Computed values

[r2SCAN meta-GGA] ordered Cu2Si0.5Ge0.5Se3 (space group Cm, #8): crystallographic density Dx = 5.418 g cm⁻³, average nearest-neighbor distance ⟨dNN⟩ = 2.347 Å, a = 6.792 Å, cell parameter along the b axis = 11.64 Å, c-axis lattice parameter = 6.792 Å, ∠(a, c) of the conventional cell = 108.8 degrees
[DFT-LDA] Ca4F2O3 (space group C2/m, #12) (remark: doubtful: it includes the strain energy of another functional's geometry): ΔHf = -3.58 eV per atom
[r2SCAN meta-GGA] BeCuInSe3 (space group Cm, #8): volume = 21.9 Å3/atom
[DFT (PBEsol)] TaV2 (space group P-3m1, #164), on the lattice of V2W: in-plane ρλ product = 4.830 10⁻¹⁶ Ω m², ρλ figure of merit for c-axis transport = 4.074 10⁻¹⁶ Ω m²
[HSE06 hybrid DFT] SnSrTe2 (space group Cm, #8): calculated smallest valence-to-conduction band gap at the same k-point = 1.063 eV
[PET-OMat-S (machine-learned potential)] Hg2Zn5STe6 (space group R3m): ΔHf = -0.37 eV per atom
[HSE06 hybrid DFT] AlAsGa6Sb6 (space group Imm2, #44), +1% uniaxial strain along [100]: a = 4.339 Å, cell parameter along the b axis = 30.08 Å, c-axis lattice parameter = 6.046 Å, crystallographic density Dx = 5.264 g cm⁻³, average nearest-neighbor distance ⟨dNN⟩ = 2.608 Å, d_min(Al–first shell) = 2.548 Å
[r²SCAN+SOC] AgInSe4Sn (space group I-4, #82): volume = 28.7 Å3/atom
[r2SCAN meta-GGA] HfTiSi2O8 (space group C222): frequency of the lowest Γ-point optical mode (negative values denote imaginary frequencies) = 123.9 cm^-1
[HSE06 hybrid DFT] Ba2BiO6Ta (space group C2/m, #12): calculated smallest valence-to-conduction band gap at the same k-point = 3.591 eV [experimental value: Ba2BiO6Ta (R-3): band gap = 3.2 eV (film, 40 nm, optical absorption)]
[HSE06 hybrid DFT] CuHg2ScTe4 (space group Cm, #8) (remark: doubtful): orientationally averaged effective hole mass (harmonic average) = 0.310 mₑ
[vdW-DF-cx] LaO4Y (space group P1, #1) (remark: doubtful: it includes the strain energy of another functional's geometry): ΔHf = -3.10 eV per atom
[DFT (PBEsol)] AlN (space group Fm-3m, #225): ΔHf = -1.37 eV per atom [experimental value: AlN (P63mc): formation enthalpy = -80 kcal/mol (291 K)]
[PET-MAD-S 1.6 (machine-learned potential)] Al4As3GaN2 (space group R3m, #160), +1.5% biaxial strain in the (0001) plane, other dimensions held (remark: without LO-TO splitting): ω_max(Γ) = 723 cm^-1
[HSE06+D3] S2Se4Zr3 (space group R3, #146), +2% uniaxial strain along [0001], other dimensions held: frequency of the lowest Γ-point optical mode (negative values denote imaginary frequencies) = 64.39 cm^-1
[PET-OMAD-S (machine-learned potential)] Al3Sc2Zn (space group P63/mmc, #194): frequency of the lowest Γ-point optical mode (negative values denote imaginary frequencies) = 88.96 cm^-1
[PET-OMAD-S (machine-learned potential)] cubic diamond (C), +2.25% shear strain between [001] and [110] (remark: without LO-TO splitting): ω_max(Γ) = 1325 cm^-1 [experimental value: unstrained C (diamond, Fd-3m): highest zone-centre phonon = 1332 cm⁻¹ (single crystal, Raman)]
[r2SCAN meta-GGA] Al2In (space group R-3m, #166): ρλ figure of merit for c-axis transport = 7.995 10⁻¹⁶ Ω m²
[HSE06@PBE] GeMgN2 (space group R-3m, #166), -0.5% uniaxial strain along [11-20]: calculated bandgap = 3.60 eV [experimental value: GeMgN2 (Pna21): band gap = 4.28 eV (film, optical transmittance)]
[PBEsol0] ordered KIn0.5Ga0.5H2 (space group Amm2, #38): volume = 19.3 Å3/atom
[r2SCAN meta-GGA] NbWAl (space group I4mm): electrical resistivity at 300 K = 33.7 uOhm cm
[MS-B86bl] NaSr2AcSe4 (space group P2/m): conduction-band effective mass = 0.47 mₑ
[DFT (PBEsol)] BaCdOPo (space group P63mc, #186): elastic stiffness c13 = 23.43 GPa, elastic stiffness c33 = 50.10 GPa, elastic stiffness c44 = 17.44 GPa, polycrystalline Poisson's ratio ν (Hill average) = 0.309, longitudinal wave velocity of the polycrystalline aggregate = 3.015 km s⁻¹, transverse acoustic velocity vT in polycrystalline form = 1.584 km s⁻¹
[HSE06 hybrid DFT] AsGa3Sb2 (space group P-3m1, #164): D(E) averaged from about 0.2 eV below to about 0.2 eV above EF = 0.385 states/eV per atom
[DFT (PBEsol)] Al2Cu4ScTi (space group P4/mmm, #123): ΔHf = -0.39 eV per atom
[DFT (PBEsol)] Hf3IrZr2 (space group R-3m, #166): in-plane ρλ product = 16.08 10⁻¹⁶ Ω m², ρλ figure of merit for c-axis transport = 11.51 10⁻¹⁶ Ω m², polycrystalline Poisson's ratio ν (Hill average) = 0.306, longitudinal wave velocity of the polycrystalline aggregate = 4.194 km s⁻¹, transverse acoustic velocity vT in polycrystalline form = 2.219 km s⁻¹, Debye temperature from elastic constants = 269.2 K
[HSE06 hybrid DFT] Cd3S2Te4Zn3 (space group Cm, #8), +1.5% biaxial strain in the (001) plane, other dimensions held: frequency of the lowest Γ-point optical mode (negative values denote imaginary frequencies) = 29.45 cm^-1
[SOGGA] L21 Pd2SnY, at 10 GPa: frequency of the lowest Γ-point optical mode (negative values denote imaginary frequencies) = 93.62 cm^-1
[SevenNet-l3i5 (machine-learned potential)] Al2InLaPt2 (space group P-3m1, #164) (remark: without LO-TO splitting): ω_max(Γ) = 274 cm^-1
[r²SCAN-L] CMoNTa (space group Pmm2, #25): ΔHf = -0.74 eV per atom
[RPA@r²SCAN] AlAsBa2O6 (space group Fm-3m, #225): ΔHf = -2.64 eV per atom
[SevenNet-0 (machine-learned potential)] Fe2TaZr (space group P4/mmm, #123): ΔHf = -0.22 eV per atom